Calculated properties

Formula; Symmetry; Case; Method; Remark; Result; measured
PtZr2S6; No. 162; +1% biaxial strain in the (0001) plane; rev-vdW-DF2; -; cell volume per atom 21.9 Å³ per atom; -
HgMg2S2Se; R3m; -; PET-OMAD-S+D3(BJ) (machine-learned potential); -; "isotropic shear modulus μ (Hill approximation) 14.36 GPa; Young's modulus E in the Hill approximation 39.72 GPa; elastic tensor component C11 78.32 GPa; elastic tensor component C12 52.12 GPa; elastic tensor component C13 43.27 GPa; elastic tensor component C33 76.47 GPa"; -
Hg2CdS2Se; No. 36; -; hybrid DFT (HSE06); -; "unit-cell edge length a 12.74 Å; unit-cell parameter b 7.353 Å; lattice parameter c 6.929 Å; density 6.721 g/cm3; average nearest-neighbor distance 2.576 Å; d_min(Se–first shell) 2.661 Å"; -
Hf3Ni4Ge4; Immm; -; DFT-PBEsol; -; E_f -0.74 eV/atom; -
InCdZnNaS4; No. 1; P1 order with 60% unlike pairs; hybrid DFT (HSE06); doubtful: this method may have relaxed the cell to another structure than the given one; configurational energy (Cm ordering taken as zero) 11.15 meV atom⁻¹; -
CsCl-type GaCo; -; +1.2% uniaxial strain along [001]; BLYP; -; cell volume per atom 12.5 Å³ per atom; unstrained GaCo (Pm-3m): volume 11.92 Å³/atom (diffraction)
Cd3N; No. 187; -; DFT-PBEsol; -; E_f 0.50 eV/atom; -
Pb3BeS4; No. 121; -; GLLB-SC; -; hole effective mass (harmonic mean over directions) 0.529 m_0; -
In3Mn2; No. 83; on the lattice of Ti2In3; DFT (r2SCAN); -; net magnetization 1.57 μB per atom; -
Mg3Y4Sn; R-3m; -1.6% uniaxial strain along [11-20]; DFT-PBEsol; -; cell volume per atom 25.7 Å³ per atom; -
RhHfGe; No. 62; -; DFT-PBEsol; -; Debye characteristic temperature from elastic data 354.7 K; RhHfGe (P-62m): Debye temperature 310 K (single crystal, calorimetric, low-temperature specific heat in 1 T)
AuPtF6; No. 148; at 4 GPa; PET-OMat-S (machine-learned potential); -; cell volume per atom 13.4 Å³ per atom; -
TaZr5Ge4; No. 83; +1% biaxial strain in the (001) plane; DFT-PBEsol; doubtful: the k-mesh, or the interpolation on it, may be too coarse; density of states within about 0.2 eV of the Fermi energy 0.640 states/eV per atom; -
SnAg2S2Te; No. 36; +1.5% uniaxial strain along [100]; hybrid DFT (HSE06); -; cell volume per atom 27.7 Å³ per atom; -
ZnSe; No. 136; -; PET-OMAD-S (machine-learned potential); -; cell volume per atom 23.5 Å³ per atom; ZnSe (F-43m): volume 22.55 Å³/atom (diffraction)
Pt3VSe6Te2; No. 156; +1% uniaxial strain along [11-20]; SCAN+rVV10; -; "spin polarization near the Fermi level 42.77 %; maximum site-projected spin moment 1.864 Bohr magnetons"; -